Computed values

Q: What does r2SCAN give for Ta2GaN [P63/mmc]?
A: The heat of formation is -0.71 eV atom⁻¹.

Q: What does HSE06 give for orthorhombic cesium platinum selenide Cs2Pt3Se4 [Fmmm, no. 69]?
A: The calculated band-gap energy is 2.27 eV.

Task: estimate the r2SCAN+rVV10 result for rhombohedral lithium terbium telluride Li3TbTe3 [R-3, no. 148].
Answer: atomic volume 27.4 Å3/atom

Q: What does r2SCAN give for a (103) slab of orthorhombic ZnGeAsP [I212121, no. 24] (remark: may be polar)?
A: The γ_surf is 0.89 J m⁻².

Task: estimate the r2SCAN+rVV10 result for triclinic BaSiTe3 [P-1, no. 2].
Answer: modulus of elasticity in shear 11 GPa and Young modulus 27 GPa

Task: estimate the r2SCAN result for CsCa(NO2)3 [R3].
Answer: atomic volume 15.4 Å3/atom

Q: What does r2SCAN+U+rVV10 give for β-iron(II) molybdate?
A: The heat of formation is -1.82 eV atom⁻¹.
Measurements on FeMoO4 (C2/m) find a formation enthalpy of -1060 kJ/mol (298 K, Kubaschewski's thermochemical tables).

Task: estimate the a photovoltaic cell's simulation (drift-diffusion, with HSE06's gap and AMSET on r2SCAN's bands) result for orthorhombic InAsTe [Pnma, no. 62].
Answer: power conversion efficiency under 638 nm laser illumination 9.5 %, FF under 638 nm laser irradiation 64 %, short-circuit current per unit incident power under 638 nm laser illumination 496 mA/W and open-circuit photovoltage under laser excitation at 638 nm 0.30 V

Task: estimate the r2SCAN result for a (0001) slab of hexagonal Cr-Os compound CrOs3 [P63/mmc, no. 194].
Answer: work function φ 5.03 eV

Q: What does G0W0 with spin-orbit coupling give for trigonal BaHfP2O8 [P-3m1, no. 164]?
A: The calculated band-gap energy is 7.70 eV.

Q: What does r2SCAN give for a (104) slab of tetragonal Pd-Cu-Au compound PdCu3Au4 [P4/mmm, no. 123]?
A: The work function φ is 5.02 eV.

Task: estimate the HSE06 result for hexagonal potassium disulfide [P-62m, no. 189].
Answer: calculated band-gap energy 2.57 eV